| crystal | symmetry | case | experiment | method | remark | result |
|---|---|---|---|---|---|---|
| K2MgBrClI2 | Immm, orthorhombic | - | - | PBEsol | - | static k value 9.1 |
| CaAg2Sn3 | P6/mmm, hexagonal | - | - | MACE-MPA-0 (machine-learned potential) | - | min. optical phonon freq. at Γ (imag. as negative) -42.80 cm^-1 |
| La3YO | Pm-3m, cubic | at 2 GPa | - | LDA | without LO-TO splitting | top zone-centre optical mode 332 cm^-1 |
| Ir2CoNi | C2/m, monoclinic | +1.5% uniaxial strain along [100], other dimensions held | - | r2SCAN | - | net magnetization 0.96 μ_B/atom |
| ordered Sr0.8Ca0.2Te | I4/mmm, tetragonal | - | - | r2SCAN | - | computed band-gap energy 2.12 eV |
| GaAl2BP4 | Amm2, orthorhombic | - | - | B1WC | - | computed Eg^dir 1.782 eV |
| Al3As2Bi | P3m1 | - | - | HSE06 | - | computed Eg^dir 0.609 eV |
| InAl2PAs2 | I-4m2, tetragonal | -1% uniaxial strain along [110] | - | PBEsol | - | min. optical phonon freq. at Γ (imag. as negative) 61.60 cm^-1; κl,avg (300 K) 16.57 W/(m K); phonon thermal conductivity κph in the plane normal to c at room temperature 19.41 W/(m K); direction-averaged lattice contribution to the thermal conductivity at room temperature with every element isotopically pure 16.59 W/(m K) |
| YIn2Ga2N5 | Imm2, orthorhombic | - | - | HSE06 | - | average volume per atom 14.2 Å³ per atom |
| CaAs2O6 | P-31m, trigonal | - | - | PBEsol | - | bulk modulus B0 125 GPa |
| Ti2PtSi2 | P4/mbm, tetragonal | - | - | PET-OMat-S (machine-learned potential) | - | min. optical phonon freq. at Γ (imag. as negative) 67.96 cm^-1 |
| MgMn3SeTe3 | C2, monoclinic | - | - | HISS | - | hole effective mass (harmonic mean over directions) 0.559 m0; max. atomic spin moment ms 4.650 μB |
| ordered Ga0.5Al0.5Sb | I-42d, tetragonal | - | - | r2SCAN | - | formation energy -0.25 eV atom⁻¹ |
| Ba2ErSbO6 | Fm-3m | - | - | PBEsol | - | electronic DOS in a window of about ±0.2 eV centered on the Fermi energy 0.898 states/eV per atom; spin polarization P close to the Fermi level -100 %; max. atomic spin moment ms 2.842 μB |
| Mn3Pt2 | P4/mmm, tetragonal | - | - | WC | not the ground state; doubtful | electronic DOS in a window of about ±0.2 eV centered on the Fermi energy 0.716 states/eV per atom; spin polarization P close to the Fermi level 11.33 %; max. atomic spin moment ms 3.824 μB |
| scandium aluminate | R3c, rhombohedral | - | ScAlO3 (Pnma): volume = 9.30 Å³/atom (293 K, diffraction) | SG4 | - | average volume per atom 9.7 Å³ per atom |
| CaAgSeI | R-3m, rhombohedral | - | - | PET-OMat-S+D3(BJ) (machine-learned potential) | - | C44 11.25 GPa; ν (Hill average) 0.297 |
| AgAuSn8 | C222 | - | - | MS-B86bl | - | electronic DOS in a window of about ±0.2 eV centered on the Fermi energy 0.459 states/eV per atom |
| Cr2In | I4/mmm, tetragonal | - | - | RPA@r²SCAN | - | formation energy 0.21 eV atom⁻¹ |
| Cu2InGaSe4 | I-4 | +2% uniaxial strain along [110] | - | HSE06 | - | computed Eg^dir 1.052 eV |
| Lu3ScS8 | P1 | - | - | AM05 | - | computed band-gap energy 1.62 eV |
| Ru2CuAl9 | P-3m1, trigonal | - | - | PBEsol | - | bulk modulus B0 138 GPa |
| Nb2Pd3 | Immm, orthorhombic | - | - | MACE-MPA-0 (machine-learned potential) | without LO-TO splitting | top zone-centre optical mode 178 cm^-1 |
| TaTiNb4Si4 | P4/m, tetragonal | +0.5% biaxial strain in the (001) plane | - | r2SCAN | - | average volume per atom 15.7 Å³ per atom |
| RbLiZnO2 | P3m1, trigonal | - | - | RPA@r²SCAN | - | formation energy -1.69 eV atom⁻¹ |
| tetragonal platinum monosulfide | - | +0.75% shear strain between [001] and [100] | unstrained PtS (P42/mmc): optical gap = 1.4 eV (at an unstated temperature, by diffuse reflectance) | revM11 | - | computed Eg^dir 7.082 eV |
| ordered In0.6Al0.4As | Imm2, orthorhombic | - | - | PBEsol+D3(BJ) | - | computed Eg^dir 0.376 eV |
| AlInGa4P2As4 | C222, orthorhombic | - | - | BEEF-vdW | - | computed band-gap energy 0.59 eV |
| Ba2HfTiRh2P4 | C222 | - | - | PBEsol | - | speed of sound (longitudinal, polycrystalline) 4.333 km/s; speed of sound (shear waves, polycrystal) 2.248 km/s; ΘD (elastic) 273.1 K |
| CaTaO3 | P4/mbm, tetragonal | - | - | LDA | - | average volume per atom 11.8 Å³ per atom |
| BaCa2Al | P4/mmm | - | - | HISS+SOC | - | average volume per atom 39.1 Å³ per atom |
| Ba2AuCu | Fm-3m, cubic | - | - | vdW-DF-cx | - | formation energy -0.31 eV atom⁻¹ |